Simulation summary

r²SCAN+rVV10 gives calcite-type AlBO3 in R-3c a mean atomic volume of 7.9 Å³/atom. Experimentally, it has a volume of 7.91 Å³/atom (diffraction).

r²SCAN+rVV10 predicts that Ba1 Cu1 Sb2 in P4/nmm has a mean atomic volume of 28.6 Å³/atom.